With LDA+U, we obtain for manganese phosphorus triselenide (MnPSe3) (space group C2/m) a me* of 0.48 m_0.
Calculations on silver orthoborate (Ag3BO3) (space group R32) with WC yield a mean atomic volume of 13 Å3/atom. In experiments on it, the volume is 13.59 Å³/atom (diffraction).
Calculations on HfVO4 (space group Cmmm) with PBE yield a density of states within about 0.2 eV of the Fermi energy of 0.537 states/eV per atom, a spin polarization around the Fermi energy of 100 % and a largest single-site spin moment (m_max) of 1.004 μB.
With vdW-DF-cx, we obtain for GaAl2N2Sb (space group P21) a me* of 0.28 m_0.